Computed values

Measurements on K2SiF6 (Fm-3m) find a volume of 14.47 Å³/atom (diffraction). When hieratite (K2SiF6) is calculated with PET-MAD-S 1.6 (machine-learned potential), the V/N is 14 Å^3/atom.

We ran GGA-PBE on tetragonal NiAl4 (I4/m) and found that its V/N is 15 Å^3/atom.

When TiTaO4 (P21/c) is calculated with GGA-PBE, the V/N is 11 Å^3/atom.

When hexagonal TaNbC2 (P-6m2) is calculated with GGA-PBE, the V/N is 13 Å^3/atom.

When orthorhombic TiWSi4 (F222) is calculated with PET-OMAD-S (machine-learned potential), the V/N is 14 Å^3/atom.

We ran PET-MAD-S 1.6 (machine-learned potential) on monoclinic Pd4SiGe3 (Pm) and found that its V/N is 16 Å^3/atom.

We ran GGA-PBEsol on monoclinic ScCu3In2O6 (C2/m) and found that its V/N is 13 Å^3/atom.

When AlIn3PAs3 (Pm) is calculated with GGA-PBEsol, the V/N is 26 Å^3/atom.

As measured, BaZrO3 (Pm-3m) has a volume of 14.73 Å³/atom (diffraction). We ran GGA-PBEsol on cubic BaZrO3 (Pm-3m) and found that its V/N is 15 Å^3/atom.

We ran GGA-PBEsol on tetragonal TiNbCo6 (P4/mmm) and found that its V/N is 11 Å^3/atom.

We ran GGA-PBE on tetragonal CsKRb2I2Br2 (I-4m2) and found that its V/N is 49 Å^3/atom.

In experiments on PbTiO3 (P4mm), the volume is 12.66 Å³/atom (90 K, diffraction). When rhombohedral PbTiO3 (R3m) is calculated with revPBE, the V/N is 13 Å^3/atom.

We ran GGA-PBEsol on orthorhombic In2Ga2Se3Te (Fmm2) and found that its V/N is 26 Å^3/atom.

In experiments on GaN (P63mc), the volume is 11.52 Å³/atom (diffraction). When zinc-blende GaN is calculated with GGA-PBE, the V/N is 12 Å^3/atom.

We ran GGA-PBEsol on C14 ZrMn2 and found that its V/N is 14 Å^3/atom.

When monoclinic B3AlP2As2 (Cm) is calculated with PET-OMat-S+D3(BJ) (machine-learned potential), the V/N is 14 Å^3/atom.

When rhombohedral MgCoTi2O6 (R3) is calculated with PET-OMat-S (machine-learned potential), the V/N is 11 Å^3/atom.

In experiments on ZnIn2S4 (R3m), the volume is 22.65 Å³/atom (diffraction). We ran PBE+D3 on rhombohedral ZnIn2S4 and found that its V/N is 23 Å^3/atom.

When AlGa2As3 (I-4m2) is calculated with GFN1-xTB (tight binding), the V/N is 23 Å^3/atom.

When trigonal AgCuAl3 (P3m1) is calculated with GGA-PBEsol, the V/N is 16 Å^3/atom.

We ran SevenNet-0 (machine-learned potential) on monoclinic ScIn2Al3Mg3O12 (Cm) and found that its V/N is 11 Å^3/atom.

When tetragonal ScInN2 (P4/mmm) is calculated with PET-OMAD-S (machine-learned potential), the V/N is 12 Å^3/atom.

We ran GGA-PBE on inverse Heusler Mn2CoSi (F-43m) and found that its V/N is 11 Å^3/atom.

We ran PET-OMat-S (machine-learned potential) on PtNiGeSi (P4mm) and found that its V/N is 14 Å^3/atom.

We ran GGA-PBE on monoclinic Pb3Ge3Si4 (Cm) and found that its V/N is 28 Å^3/atom.

When BeZn3S4 (P-43m) is calculated with GGA-PBE, the V/N is 19 Å^3/atom.

We ran GGA-PBEsol on tetragonal SrMgInAg (I4/mmm) and found that its V/N is 25 Å^3/atom.

When monoclinic Al4PAsSb2 (Pm) is calculated with PBE+D3, the V/N is 26 Å^3/atom.

When tetragonal NbP (I41md) is calculated with GGA-PBEsol, the V/N is 16 Å^3/atom.

When orthorhombic MgAg2 (Immm) is calculated with EAM (force field) (remark: doubtful: it relaxed to a cell whose proportions differ from the given one's by over 8%), the V/N is 19 Å^3/atom.

When monoclinic In2GaAlSb4 (Pm) is calculated with GGA-PBEsol, the V/N is 32 Å^3/atom.

Measurements on CdAl2Se4 (I-4) find a volume of 25.20 Å³/atom (diffraction). When CdAl2Se4 (C2) is calculated with r²SCAN, the V/N is 26 Å^3/atom.